Computed values

DFT (r2SCAN) gives Rh$_7$W (#225) a ΔH$_f$ of -0.11 eV atom⁻¹.

DFT (r2SCAN) gives a zinc interstitial defect (Zn$_\text{i}$) in Ta$_6$S (#2) (remark: with one S atom pushed out of its site, with the framework broken) a binding energy for single-Zn insertion of -1.69 eV.

DFT (r2SCAN) predicts that the Ti$_2$HfO(130) surface (#65) has a WF of 4.38 eV.

DFT (r2SCAN) predicts that RuO2 (P42/mnm) has a B$_0$ of 264 GPa. Experiment gives RuO2 (P42/mnm) a bulk modulus of 270 GPa (single crystal, high-pressure single-crystal X-ray diffraction).

r2SCAN+rVV10 predicts that the (010) surface of Ti2ZnN (Cmcm) has a surface energy of 1.99 J/m².

hybrid DFT (HSE06) predicts that HfZr7Mo4O16(PO4)8 (P1) has a net spin moment of 0.00 μB/atom.

hybrid DFT (HSE06) gives Ga$_2$Si$_2$O$_7$ (#15) a computed smallest direct gap of 5.94 eV and a computed E$_{gap}$ with SO coupling of 5.94 eV.

DFT (r2SCAN) predicts that Hg$_3$Mg$_3$Sc$_2$ (#160) has a B$_0$ of 68 GPa.

r2SCAN+rVV10 gives AuSe$_2$ (#11) a ΔH$_f$ of -0.05 eV atom⁻¹.

r2SCAN+U+rVV10 predicts that VInTe$_2$O$_8$ (#14) has a ΔH$_f$ of -1.69 eV atom⁻¹.

DFT (r2SCAN) gives Rh3S8 (R-3) a volume of 16.7 Å^3/atom.

DFT (r2SCAN) gives IrTi$_3$O (#63) a shear modulus of elasticity of 95 GPa and an E of 248 GPa.

RPBE gives the (001) surface of Hf4GeSb7 (Pm) (slab: large) a fluorine adsorption energy calculated with the RPBE functional of -2.123 eV.

r2SCAN+rVV10 gives Ti$_2$CN (#166) a net spin moment of 0.00 μB/atom.

r2SCAN+rVV10 predicts that Li2CdSn2 (I41/amd) has a ΔH$_f$ of -0.29 eV atom⁻¹.

DFT (r2SCAN) gives Cu$_3$SbTe$_4$ (#121) an energy cost of the most favourable interchange of two atoms of different species of 1.22 eV.